Al$_3$MnSr [Pm$\bar{3}$m]
functional: PBEsol
incompressibility: 75 GPa

FeRuGa [P1]
functional: MACE-MPA-0 (machine-learned potential)
Hill-averaged shear modulus G$_H$: 51.08 GPa
Young's modulus (Voigt–Reuss–Hill average): 139.2 GPa
ω$_{max}$(Γ) of the simulation cell: 252.9 cm⁻¹
relative energy E$_{rel}$ (reference: Amm2 ordering): 16.67 meV atom⁻¹
ν$_H$: 0.363
isotropic aggregate V$_P$: 5.035 km s⁻¹

FeIr4 [C2/m], -3% biaxial strain in the (001) plane, other dimensions held
functional: PBEsol
magnetization M: 0.00 μB per atom

Cu2InGaO4 [R-3m]
functional: HSE06
calculated direct gap E$_g$,dir: 2.928 eV
Hill-averaged shear modulus G$_H$: 46.02 GPa
Young's modulus (Voigt–Reuss–Hill average): 125.2 GPa
elastic stiffness constant C$_{11}$: 200.9 GPa
elastic stiffness constant C$_{12}$: 93.04 GPa
elastic stiffness constant C$_{13}$: 103.4 GPa

C$_{14}$H$_{14}$B$_2$N$_2$O$_{12}$Pt [P$\bar{1}$], pressure: 3 GPa
functional: r2SCAN+D3(BJ)
calculated direct gap E$_g$,dir: 1.572 eV

CdTl$_5$Fe [Ama2]
functional: SevenNet-l3i5 (machine-learned potential)
remark: doubtful: it relaxed to a cell whose proportions differ from the given one's by over 8%
lowest Γ-point phonon frequency excluding acoustic modes (imaginary reported as negative): 12.48 cm⁻¹

Lu2ZnSi2 [Immm]
functional: MACE-MPA-0 (machine-learned potential)
incompressibility: 84 GPa

CoFe$_2$Zr$_3$ [P4/mmm]
functional: SevenNet-l3i5 (machine-learned potential)
remark: without LO-TO splitting
highest-frequency Γ mode without LO–TO splitting: 240 cm⁻¹

HfIr5In4 [P4/mmm]
functional: r2SCAN
ΔH$_f$: -0.38 eV atom⁻¹

HgPb$_2$Te$_3$ [Immm]
functional: PBEsol
atomic volume: 31.3 Å3/atom

TaV3O8 [R-3]
functional: rev-vdW-DF2
mean density of states in a window of roughly ±0.4 eV centred on E$_F$: 0.601 states/eV per atom
spin polarization near the Fermi level: 98.09 %
maximum local spin moment: 1.345 μB

TiZrSc$_6$O$_2$ [Cm]
functional: r2SCAN
atomic volume: 18.6 Å3/atom

LaLuAsBi [R3m], -1.5% biaxial strain in the (0001) plane
functional: PBEsol
atomic volume: 28.0 Å3/atom

C$_{13}$H$_{10}$N$_4$O$_5$ [C2], (010) plane strained biaxially by -1.5%
functional: rVV10
atomic volume: 9.4 Å3/atom
experiment: unstrained C13H10N4O5 (C2): volume = 9.89 Å³/atom (120 K, diffraction)

GdOH [R$\bar{3}$m], under biaxial strain of +3% in the (0001) plane, other dimensions fixed
functional: HSE06
magnetization M: 2.33 μB per atom

Mn2CoPt [P4/mmm]
functional: LDA
mean density of states in a window of roughly ±0.2 eV centred on E$_F$: 0.667 states/eV per atom
spin polarization near the Fermi level: 54.34 %
maximum local spin moment: 3.140 μB

Ga5Al3N6As2 [Cm]
functional: PET-OMat-S (machine-learned potential)
θ$_D$^el: 504.0 K

Ir$_3$Fe [P6$_3$/mmc], at the lattice parameters of MoIr$_3$
functional: r2SCAN
average nearest-neighbour interatomic distance: 2.702 Å
avg. NN distance at the Fe site (12 neighbors): 2.729 Å

TiS$_2$, two-dimensional crystal, biaxial in-plane strain ε = +1%
functional: r2SCAN
remark: without LO-TO splitting
highest-frequency Γ mode without LO–TO splitting: 385 cm⁻¹

Rb2CaSe2O8 [R-3m], -1.5% biaxial strain in the (0001) plane
functional: HSE06
calculated direct gap E$_g$,dir: 6.051 eV
directionally averaged hole effective mass (harmonic mean): 5.850 m_0
total energy per atom referenced to zero strain: 2.366 meV atom⁻¹
mean in-plane normal stress in the tension-positive convention: -1.394 GPa

AlFeNaH$_6$ [P312], (0001) plane strained biaxially by -0.75%
functional: WC
calculated direct gap E$_g$,dir: 1.076 eV

PdTl$_2$S$_2$ [Cmc2$_1$]
functional: PET-OMat-S (machine-learned potential)
lowest Γ-point phonon frequency excluding acoustic modes (imaginary reported as negative): 10.78 cm⁻¹

CdLuCsSe$_3$ [Cmcm]
functional: optB88-vdW
ΔH$_f$: -1.40 eV atom⁻¹

Mn5Cu [Cmmm]
functional: r2SCAN
shear sound speed (polycrystalline): 2.744 km s⁻¹
θ$_D$^el: 375.6 K

Li$_3$SbSe$_4$ [I4/mmm]
functional: SevenNet-l3i5 (machine-learned potential)
ΔH$_f$: -0.70 eV atom⁻¹

Sc$_4$NO$_3$ [Pm$\bar{3}$m]
functional: vdW-DF-C09
atomic volume: 10.9 Å3/atom

Ti4VSe8 [C2/m]
functional: PBEsol+DMFT
largest local d moment surviving at long times in the paramagnet: 2.284 μB
largest instantaneous d-shell magnetic moment: 2.639 μB

AgAlSiO4 [I-4]
functional: r2SCAN
atomic volume: 13.7 Å3/atom

Zn$_4$Hg$_4$Se$_7$Te [P3m1]
functional: PET-OMat-S (machine-learned potential)
elastic stiffness constant C$_{44}$: 14.83 GPa
ν$_H$: 0.335
isotropic aggregate V$_P$: 3.218 km s⁻¹
shear sound speed (polycrystalline): 1.604 km s⁻¹
θ$_D$^el: 176.9 K

CsSbN$_2$ [Fd$\bar{3}$m]
functional: HSE06
atomic volume: 21.8 Å3/atom

CuAgSe$_2$ [P2$_1$/c]
functional: LAK
mean density of states in a window of roughly ±0.2 eV centred on E$_F$: 0.342 states/eV per atom

Ag3Al5 [Cm]
functional: PBEsol
incompressibility: 99 GPa